DFT results

Experiment gives V2O5 (Pmmn) a smallest direct gap of 2.3 eV (powder, diffuse reflectance). DFT (r2SCAN) gives V2O5 (C2, #5) a computed smallest valence-to-conduction band separation at the same k-point of 3.18 eV.

hybrid DFT (HSE06) predicts that AgHgSbSe3 (Cmc21) has a computed smallest valence-to-conduction band separation at the same k-point of 1.27 eV.